Computed values

K3 Rb3 S2 Se3 Te1 [R3] | PBEsol (remark: doubtful) | direction-averaged optical dielectric constant 3.699 | directionally averaged long-wavelength refractive index 1.923
Al1 B8 In2 Ta1 [P6/mmm] | r²SCAN | volume per atom 11.3 Å³/atom
P1 Rh4 Si1 [R-3m] | optB88-vdW | volume per atom 14.6 Å³/atom
cadmium diarsenide [I4122], -1.5% biaxial strain in the (110) plane | PBEsol | volume per atom 24.2 Å³/atom
Ge1 Si2 [P-3m1] | r²SCAN | lowest zone-centre optic mode frequency (negative when imaginary) 79.82 1/cm | lattice thermal conductivity (κxx + κyy + κzz)/3 at 300 K 80.34 W/m·K | κL (⊥ c, 300 K) 87.31 W/m·K | κL along the c axis at 300 K 66.39 W/m·K | isotropic average of the lattice thermal conductivity tensor at 300 K in the absence of isotopic disorder 93.14 W/m·K
C3 Nb2 Ta4 [P3m1] | r²SCAN | volume per atom 13.9 Å³/atom
Cr1 Mo1 Ti1 [Imma] | PET-OMat-S (machine-learned potential) | formation energy -0.02 eV/atom
Ge1 Na1 P1 [R3m] | HSE06 | calculated Eg 1.15 eV
Cu1 Nb1 [P63/mmc] | HISS | Debye temperature from elastic constants 312.9 K
Cl6 In2 Pb1 [R3] | PET-OMat-S (machine-learned potential) | formation energy -1.26 eV/atom
Ag1 F6 Hf1 Rb1 [P312], on the lattice of KAgHfF6 | PBEsol | calculated Eg 3.22 eV
Ca1 O4 Zn3 [R-3m] | PBEsol | second-order elastic constant C33 265.7 GPa | second-order elastic constant C44 56.75 GPa | isotropic Poisson ratio (VRH) 0.342 | longitudinal wave velocity of the polycrystalline aggregate 6.405 km/s | transverse sound velocity vt of the polycrystalline aggregate 3.135 km/s | Debye temperature from elastic constants 478.2 K
Ca2 K1 O5 Ta1 [Immm] | MACE-MPA-0 (machine-learned potential) | isotropic shear modulus μ (Hill approximation) 55.49 GPa | modulus of elasticity (Hill average) 142.4 GPa | isotropic Poisson ratio (VRH) 0.283 | longitudinal wave velocity of the polycrystalline aggregate 6.229 km/s | transverse sound velocity vt of the polycrystalline aggregate 3.425 km/s | Debye temperature from elastic constants 462.6 K
Pt1 S4 Se2 Te2 Ti3 [P1] | HSE06+D3(BJ) | volume per atom 20.2 Å³/atom
Al1 Ga2 In1 O6 [R-3], at 2.5 GPa | r²SCAN | calculated smallest valence-to-conduction band gap at the same k-point 3.646 eV
Al3 Co1 Ni1 Ru1 [P3m1] | PBEsol+DMFT | maximum dynamically screened moment of a d shell in the paramagnetic state 0.202 Bohr magnetons | largest unscreened (instantaneous) d-shell local moment 1.341 Bohr magnetons | quasi-particle mass in units of the bare band mass 1.316
GaAlBSb3 [Imm2] | PBEsol | isotropic shear modulus μ (Hill approximation) 35.81 GPa | modulus of elasticity (Hill average) 90.57 GPa | isotropic Poisson ratio (VRH) 0.265 | Vickers hardness predicted by an empirical model 5.407 GPa | longitudinal wave velocity of the polycrystalline aggregate 4.624 km/s | transverse sound velocity vt of the polycrystalline aggregate 2.615 km/s
tellurium [P3121] | PET-OMAD-S (machine-learned potential) | volume per atom 31.8 Å³/atom; vs experiment: volume = 34.00 Å³/atom (diffraction)
Ti5NbC3N3 [P3m1] | r²SCAN | DOS within ~0.4 eV of EF 0.328 states/eV per atom
alpha-Rh2As | PBEsol | volume per atom 15.1 Å³/atom
Cu2 S1 Se1 Sn1 Te2 Zn1 [Cm] | r²SCAN | mass per unit volume 5.646 g/cm³ | mean nearest-neighbor separation 2.421 angstrom | lattice parameter a 8.198 angstrom | b-axis lattice constant 8.329 angstrom | unit cell dimension c 7.126 angstrom | cell angle beta (conventional cell) 125.0 °
Mo2 Ni6 Ru3 W1 [C2/m], -3.6% biaxial strain in the (001) plane | rev-vdW-DF2 | DOS within ~0.4 eV of EF 0.864 states/eV per atom
elpasolite cesium silver bismuth bromide, +1.5% biaxial strain in the (001) plane, other dimensions held | r²SCAN | total energy per atom referenced to zero strain 2.513 meV/atom | direction-averaged in-plane stress σip (positive for tension) 0.760 GPa
Ag1 As4 Ba1 Li3 Sr3 [Cm] | PBEsol (remark: doubtful) | direction-averaged optical dielectric constant 10.28 | directionally averaged long-wavelength refractive index 3.207